DFT results

Crystal  Space group  Case  Method  Remark  Result  lab value
MoInScO₆  Pbcn, #60  gap: HSE06, wavelength: 248, period: 100, width: 30, height: 150  Meep, on r²SCAN with the gap of HSE06  -  extinction ratio of the wire-grid polariser at a wavelength of 248 nm 39.3 dB; pass-axis transmittance of the wire grid at 248 nm 43 %  -
In₄MnCdO₈  F4̄3m, #216  temperature: 300, grain: 50  r²SCAN+U  without scattering by spins  largest principal value of the r2SCAN+U BTE lattice thermal conductivity tensor at 300 K 13.51 W/mK; average κL at 300 K without isotope scattering (r2SCAN+U, phonon BTE) 13.62 W/mK; κL along a at 300 K (BTE, r2SCAN+U) 13.51 W/mK; lattice contribution to the thermal conductivity along b at 300 K (Peierls–Boltzmann equation, r2SCAN with a Hubbard U correction) 13.51 W/mK; c-axis lattice thermal conductivity at 300 K from the Boltzmann transport equation with r2SCAN+U 13.51 W/mK  -
InHgAgS₃  C222₁, #20  -  r²SCAN+rVV10  -  volumetric mass density 5.85 g/cm³; E_hull (compound itself excluded from the hull) 16 meV/atom; cohesive energy (E_coh) 3.07 eV/atom  -
Mo₂Ta  I4/mmm, #139  spin-orbit: if heavy  the Boltzmann equation for a metal (on r²SCAN's electron-phonon coupling, with PBEsol's spin-orbit correction)  -  phonon-limited electrical resistivity at 300 K (r2SCAN, including any spin-orbit correction) 4.42 μΩ cm; phonon-limited resistivity at 300 K along the most conductive direction (r2SCAN, with any spin-orbit correction) 4.04 μΩ cm; r2SCAN electrical resistivity anisotropy ratio (max/min, including any SOC correction) 1.34; electron MFP at 300 K 22.8 nm; Drude relaxation time at 300 K (r2SCAN, with any spin-orbit correction) 24.3 fs; r2SCAN resistivity of a square wire of width 8 nm at 300 K, including any spin-orbit correction 16.6 μΩ cm  -
AlYO₃  P6₃cm, #185  -  r²SCAN  -  volume 11.7 A^3/atom  AlYO3 (P63/mmc): volume 12.34 Å³/atom (diffraction)
Ag2CdGeS4  Pna21  -  perturbation theory (r²SCAN)  -  ε∞ used in AMSET 6.3  -
ordered CdSe₀.₅S₀.₅  P3m1, #156  -  r²SCAN  -  volume 27.1 A^3/atom  -
GaMgBaNaSe₄  I4̄, #82  -  GGA-PBEsol  -  largest e33 over all crystal orientations 0.42 C/m²; maximum longitudinal piezoelectric voltage coefficient 171.6 mV m/N; hydrostatic charge constant (dh) 0.0 pC/N; max. k_t² 3.3 %; maximum thickness-shear electromechanical coupling coefficient k² 15.7 %; maximum effective transverse piezoelectric coefficient e31,f 1.10 C/m²  -
KNaGa2Bi2Sb6  Pmn21  temperature: 300  r²SCAN+rVV10  -  κL,c(300 K) from DFT (r2SCAN) + phonon BTE 0.41 W/mK  -
TaInS₂  P6̄m2, #187  -  r²SCAN  -  resistivity ρ at 300 K 43.9 μΩ cm  -
Al₁₅Co₁₇  P4/mmm, #123  -  Meep, on r²SCAN  -  extinction ratio of the wire-grid polariser at a wavelength of 248 nm 59.7 dB; pass-axis transmittance of the wire grid at 248 nm 41 %  -
LiSb₃Te₂  P3̄m1, #164  -  GGA-PBEsol  -  formation energy from the elements -0.24 eV/atom  -